DFT results

According to DFT-PBE, HgMgS2 [P3m1] (under uniaxial strain of -1% in the [0001] direction) has a mean atomic volume of 24.9 Å³ per atom.
According to SevenNet-0 (machine-learned potential), ScInN2 [P4/mmm] (remark: without LO-TO splitting) has an ω_max(Γ) of 445 cm-1.
According to DFT-PBEsol, ScCuTe2 [P3m1] (remark: doubtful: the gap is so narrow that the bands may be inverted) has an electron effective mass m* of 0.57 m_0.
According to DFT (LDA), ScAlN2 [P4/mmm] (remark: without LO-TO splitting) has an ω_max(Γ) of 654 cm-1.
According to DFT (LDA), MgGeN2 [P3m1] (biaxial ε_∥ = -0.5%, (0001) plane) has a calculated band gap E_g of 0.42 eV. As measured, MgGeN2 (Pna21) has a band gap of 4.28 eV (film, optical transmittance).
At the PET-OMAD-S (machine-learned potential) level, Cd3SnTe4 [Imma] shows a K_0 of 49 GPa.
At the r2SCAN+rVV10 level, GeSn4C5 [R3m] (remark: doubtful: it includes the strain energy of another functional's geometry) shows a heat of formation of 1.11 eV atom⁻¹.
According to PET-OMAD-S (machine-learned potential), hexagonal-diamond Ge [P63/mmc] (+1% uniaxial strain along [11-20]) has a lowest ω_opt(Γ) (< 0 if imaginary) of 55.99 cm-1.
According to DFT-PBEsol, HfSnO4 [P21/c] (under uniaxial strain of +1% in the [001] direction) has an E(ε) − E(0) of 0.606 meV per atom and a uniaxial normal stress (compression negative) of 1.705 GPa.
At the PBE0@PBE level, high quartz (SiO2) (under uniaxial strain of +4.5% in the [1-100] direction) shows a calculated E_g^dir of 8.475 eV. In experiments on unstrained SiO2 (P42/mnm), the optical gap is 8.75 eV (single crystal, 290 K, optical absorption threshold).
According to optB88-vdW, Au3Ag4In5 [Cm] has a near-Fermi-level density of states (DOS, window half-width ≈ 0.4 eV) of 0.310 states/eV per atom.
According to GLLB-SC, ScCu2InO4 [C2/m] (+1.5% axial strain along [001] at fixed cross-section) (remark: doubtful) has a reciprocal of the direction-averaged inverse hole effective mass of 3.487 m_0.
At the PBE0 level, YNbO4 [P-4m2] shows a calculated E_g^dir of 4.267 eV. Experiment gives YNbO4 (C2/c) a band gap of 4.1 eV (powder, absorption edge and luminescence excitation).
At the DFT-PBE level, HgIn2As2Br2 [C2] shows a heat of formation of -0.34 eV atom⁻¹.
At the rev-vdW-DF2 level, PdAuBi8 [C222] shows a near-Fermi-level density of states (DOS, window half-width ≈ 0.2 eV) of 0.575 states/eV per atom.
According to SCC-DFTB (tight binding), Ag (external pressure of 9 GPa) has a calculated band gap E_g of 0.00 eV. Experiment gives Ag (Fm-3m) at ambient pressure a band gap of 0 eV (a metal, no gap).